Simulation summary

formula & space group & system & method & result & experimental value \\
\hline
Tl$_4$PbTe$_3$ & I4/mcm & on the r2SCAN+rVV10 structure & QSGW with the vertex & computed direct band gap 0.80 eV & band gap 0.19 eV (tetragonal, single crystal, ellipsometry / UV-vis diffuse reflectance) \\
Ba$_6$BiB$_3$S$_{12}$ & P2$_1$/c & - & vdW-DF3-opt2 & atomic volume 25.0 A^3/atom & volume 25.68 Å³/atom (293 K, diffraction) \\